Computed values

formula	symmetry	system	functional	remark	result	lab value
CdPtW	P4/nmm, tetragonal	-	DFT (PBEsol)	without LO-TO splitting	highest optical phonon frequency at Γ 216 1/cm	-
PbAuZr	P-6m2, hexagonal	using the ZrAuGa cell parameters	HSE06 hybrid DFT	-	calculated Eg 0.00 eV	-
cubic In2O3	-	+1.2% equibiaxial strain in (001)	evGW0@PBEsol	-	calculated lowest direct band-gap energy E_dir 1.732 eV	unstrained In2O3 (cubic bixbyite, Ia-3): band gap 2.9 eV
RhIrMo2	Cmmm, orthorhombic	-	DFT (PBEsol)	-	ΔEf -0.26 eV atom⁻¹	-
Ni2RhCo3Al2	Fmmm, orthorhombic	-	PET-OMat-S (machine-learned potential)	-	Hill-averaged shear modulus GH 48.43 GPa; Young's modulus (Voigt–Reuss–Hill average) 132.3 GPa; maximum zone-centre phonon frequency ω_max of the modelled cell 354.7 1/cm; VRH Poisson's ratio 0.366; polycrystalline longitudinal sound velocity 5.396 km/s; polycrystalline transverse sound velocity 2.481 km/s	-
Zr3S2Te4	P3m1, trigonal	-	r²SCAN+rVV10	-	lowest ω_opt(Γ) (< 0 if imaginary) 19.66 1/cm	-
SrAu2AgGe	Imm2	-	PET-MAD-S 1.6 (machine-learned potential)	-	lowest ω_opt(Γ) (< 0 if imaginary) 32.36 1/cm	-
KMgBi	P4/nmm	-	DFT-LDA	-	lowest ω_opt(Γ) (< 0 if imaginary) 54.58 1/cm	-
FeNi2Te4	C2/m	+2% biaxial strain in the (001) plane	DFT (PBEsol)	without LO-TO splitting	highest optical phonon frequency at Γ 206 1/cm	-
InCsBr3	Imm2, orthorhombic	(001) biaxial strain, ε∥ = -4.5%, ε⊥ = 0	r2SCAN meta-GGA	without LO-TO splitting	highest optical phonon frequency at Γ 238 1/cm	-
Cd2PbSSe2	P3m1, trigonal	-	r²SCAN-L	-	hole eff. mass (directional harmonic avg.) 0.489 mₑ	-
CuAuCa4	I422, tetragonal	+1% equibiaxial strain in (001)	DFT (PBEsol)	-	lowest ω_opt(Γ) (< 0 if imaginary) -46.55 1/cm	-